Simulation summary

DFT (PBEsol) predicts that tetragonal UFe2P2 (P4/nmm, No. 129) has a net magnetization of 0.05 Bohr magnetons per atom.
TM predicts that orthorhombic nickel(II) selenite (Pnma, No. 62) (remark: not the ground state) has a net magnetization of 0.40 Bohr magnetons per atom.
r2SCAN meta-GGA gives Cr2BiTe6 (P-31m) (spins alternating (11-20) planes) a net magnetization of 0.00 Bohr magnetons per atom.
DFT (PBEsol) gives tetragonal CoPd2 (I4/mmm, No. 139) a net magnetization of 0.88 Bohr magnetons per atom.
WC predicts that cubic Au7Co (Fm-3m, No. 225) (remark: not the ground state) has a net magnetization of 0.23 Bohr magnetons per atom.
HSE06 hybrid DFT predicts that monoclinic V2TeSe6 (C2/m, No. 12) has a net magnetization of 0.25 Bohr magnetons per atom.
optPBE-vdW gives cubic perovskite BaFeO3 (-2.4% uniaxial strain along [111]) a net magnetization of 0.70 Bohr magnetons per atom. In the lab, unstrained BaFeO3 (cubic perovskite, Pm-3m) shows a saturation moment per atom of 0.7 μB (powder, in a saturating field, magnetisation).
AM05 predicts that trigonal ordered TiW0.5Mo0.5Co4 (P3m1, No. 156) has a net magnetization of 0.41 Bohr magnetons per atom.
HSE12 gives monoclinic CoIn (C2/m, No. 12) a net magnetization of 0.95 Bohr magnetons per atom.
PBEsol+U+SOC gives monoclinic Li2US3 (C2/m, No. 12) a net magnetization of 0.24 Bohr magnetons per atom.
MGGAC predicts that trigonal Hf3VS2Se6 (P3m1, No. 156) has a net magnetization of 0.09 Bohr magnetons per atom.
vdW-DF2 gives orthorhombic PdCo2PtGe2 (Amm2, No. 38) (at 3 GPa) a net magnetization of 0.00 Bohr magnetons per atom.
DFT (PBEsol) gives Pt2Ni (C2/m) a net magnetization of 0.35 Bohr magnetons per atom.
WC predicts that tetragonal MnPtNi2N (P4/mmm, No. 123) (spins up-up-down) has a net magnetization of 0.30 Bohr magnetons per atom.
HISS predicts that trigonal HgMn3Se3Te (P3m1, No. 156) (spins alternating (11-20) planes) has a net magnetization of 0.00 Bohr magnetons per atom.
SCAN+rVV10 predicts that rhombohedral SbNi2GaO6 (R3, No. 146) has a net magnetization of 0.00 Bohr magnetons per atom.
DFT-LDA gives LiCrTe2 (P-3m1) (spins 120° spiral) a net magnetization of 0.00 Bohr magnetons per atom.
DFT (PBEsol) gives tetragonal Co3PtNi2 (I4_1/amd, No. 141) (+2.4% biaxial strain in the (001) plane, other dimensions held) a net magnetization of 1.16 Bohr magnetons per atom.
r2SCAN meta-GGA predicts that beta-nickel diphosphate has a net magnetization of 0.36 Bohr magnetons per atom.
MS-B86bl predicts that monoclinic Ti2Si2O7 (C2/m, No. 12) (+1.5% uniaxial strain along [010]) has a net magnetization of 0.18 Bohr magnetons per atom.
HSE06 hybrid DFT gives trigonal CoPtF6 (P-31c, No. 163) a net magnetization of 0.38 Bohr magnetons per atom.
r2SCAN meta-GGA gives orthorhombic Cr5Mn (Cmmm, No. 65) (remark: doubtful) a net magnetization of 0.07 Bohr magnetons per atom.
DFT (PBEsol) gives orthorhombic Mn2IrCo2CuAl2 (I222, No. 23) a net magnetization of 1.01 Bohr magnetons per atom.
DFT (PBEsol) predicts that Fe2CoPd9 (P4/mmm) (+6.75% shear strain between [001] and [100]) has a net magnetization of 0.97 Bohr magnetons per atom.